1. AuHg2GaS4 (space group I-42m): PET-MAD-S 1.6 (machine-learned potential) softest optical mode frequency at q = 0 (negative if unstable) -35.16 1/cm
2. Cs2PbHgCl6 (space group P4/mmm, tetragonal), P4/mmm site ordering, fraction of unlike pairs = 67%: hybrid DFT (HSE06) volumetric mass density 4.375 g cm⁻³, mean NN distance 2.936 Å
3. AuSb3O6 (space group P2/m): TASK theoretical Eg (direct) 0.967 eV
4. NbCr4Al3 (space group P4/mmm, tetragonal): hybrid DFT (HSE06) theoretical energy gap 0.00 eV
5. Na4CdAs2 (space group R-3m, rhombohedral): DFT (r2SCAN) elastic modulus C13 9.40 GPa, elastic modulus C33 59.63 GPa, elastic modulus C44 6.13 GPa, Poisson's ratio (Hill) 0.281, polycrystalline longitudinal sound velocity 3.612 km/s, shear sound speed (polycrystalline) 1.995 km/s
6. Ti3Nb3Ge4 (space group Amm2, orthorhombic): DFT (LDA) DOS near EF (about ±0.2 eV) 0.419 states/eV per atom
7. TiPtNiHg (space group I-4m2, tetragonal): DFT (r2SCAN) volume 15.2 Å^3/atom
8. NiGa2S4 (nickel gallium sulfide) (space group C2/m, monoclinic), (001) plane strained biaxially by -3%: r²SCAN+D3(BJ) max. atomic spin moment ms 1.309 Bohr magnetons
9. Ir2Ga5 (space group C2/c, monoclinic), -3% uniaxial deformation along [010]: DFT-PBEsol volume 15.7 Å^3/atom
10. Zr2FePd (space group P4/mmm, tetragonal), spin spiral, turn angle 120°: WC net magnetization 0.00 μB per atom
11. Mn2InN (space group P63/mmc, hexagonal): DFT-PBEsol (remark: not the ground state) softest optical mode frequency at q = 0 (negative if unstable) 67.84 1/cm
12. Ag4AlGa3Se8 (space group C2): DFT (r2SCAN) directionally averaged hole effective mass (harmonic mean) 0.306 m_0
13. Ga2B2P3Sb (space group R3m, rhombohedral), (0001) plane strained biaxially by +1.5%: TPSSh theoretical energy gap 1.06 eV
14. Ge2SeTe, isolated sheet: DFT-PBEsol softest optical mode frequency at q = 0 (negative if unstable) 60.50 1/cm
15. AgAuCl4 (silver tetrachloroaurate) (space group C2/m, monoclinic), with the lattice vectors of AgAuBr4: rev-vdW-DF2 R(589 nm) 19.47 %, real refractive index (589 nm) 2.566, extinction coefficient k at 589 nm 0.169, real refractive index (193 nm) 1.897, extinction coefficient k at 193 nm 1.001
16. La3Cu4Ge4 (space group I-43m, cubic): DFT-PBEsol R(589 nm) 59.41 %, real refractive index (589 nm) 2.796, extinction coefficient k at 589 nm 3.626, real refractive index (193 nm) 1.074, extinction coefficient k at 193 nm 2.032
17. FeN (iron mononitride) (space group I4/mmm, tetragonal): DFT (r2SCAN) volume 8.9 Å^3/atom; vs experiment: FeN (F-43m): volume = 9.99 Å³/atom (diffraction)
18. C6HF2N3O6 (space group C2), at 1.5 GPa: r²SCAN+D3(BJ) (remark: doubtful) directionally averaged hole effective mass (harmonic mean) 3.005 m_0
19. ZrV2Te4 (space group Cm): MACE-MPA-0 (machine-learned potential) G_Hill 28.70 GPa, VRH-averaged elastic modulus E 70.80 GPa, Poisson's ratio (Hill) 0.234, polycrystalline longitudinal sound velocity 3.541 km/s, shear sound speed (polycrystalline) 2.088 km/s, θD from the mean sound velocity 234.5 K
20. Ge2S3Te, sheet, +0.8% biaxial strain in its plane: DFT-PBEsol (remark: doubtful) total energy per atom referenced to zero strain 1.186 meV/atom
21. PuGa (space group Pm-3m): v2-sregTM DOS near EF (about ±0.2 eV) 2.574 states/eV per atom, mean carrier speed at the Fermi energy 1.626 10⁵ m/s, spin polarisation of the electronic states near the Fermi level 69.59 %, max. atomic spin moment ms 5.176 Bohr magnetons
22. FeNi4In5 (space group P4/mmm, tetragonal): DFT-PBEsol volume 15.0 Å^3/atom
23. HfFeAl5 (space group P4/mmm, tetragonal), (110) plane strained biaxially by -3.6%: DFT (r2SCAN) volume 15.1 Å^3/atom
24. AuSnSb (space group P-43m, cubic): PET-OMAD-S (machine-learned potential) volume 25.4 Å^3/atom
25. LaAlF6 (space group Fm-3m, cubic), +1% uniaxial deformation along [110]: DFT-PBEsol (remark: doubtful) directionally averaged hole effective mass (harmonic mean) 5.609 m_0
26. Mg2Cd2ZnS5 (space group Cm, monoclinic): MACE-MPA-0 (machine-learned potential) volume 23.7 Å^3/atom
27. MgGeZn4O6 (space group P3, trigonal), with the lattice vectors of MgCdZn4O6: DFT-PBEsol (remark: doubtful: a control may not isolate what it is meant to, or may not be quite as described) directionally averaged hole effective mass (harmonic mean) 1.900 m_0
28. ScBr2I (space group C2/m, monoclinic), (001) plane strained biaxially by -2.4%: RS-DDH theoretical Eg (direct) 4.313 eV
29. Pt5ZnP (space group P4/mmm, tetragonal), at a pressure of 10 GPa: DFT (r2SCAN) lattice parameter a 3.844 Å, c-axis length 6.849 Å, volumetric mass density 17.58 g cm⁻³, mean NN distance 2.490 Å, minimum distance from Pt to its nearest neighbors 2.398 Å, longest Pt bond length in the first coordination shell 2.767 Å
30. La2Er2In2O (space group I4/mmm, tetragonal): HSEsol spin polarisation of the electronic states near the Fermi level -15.24 %, max. atomic spin moment ms 2.995 Bohr magnetons
31. Nb5Mo3 (space group P4/mmm, tetragonal), at a pressure of 20 GPa: DFT (r2SCAN) (remark: doubtful: the k-mesh, or the interpolation on it, may be too coarse) DOS near EF (about ±0.2 eV) 0.673 states/eV per atom
32. Ti2TaMn3 (space group P4/mmm, tetragonal): mBEEF (remark: doubtful: it includes the strain energy of another functional's geometry) formation energy from the elements -0.12 eV/atom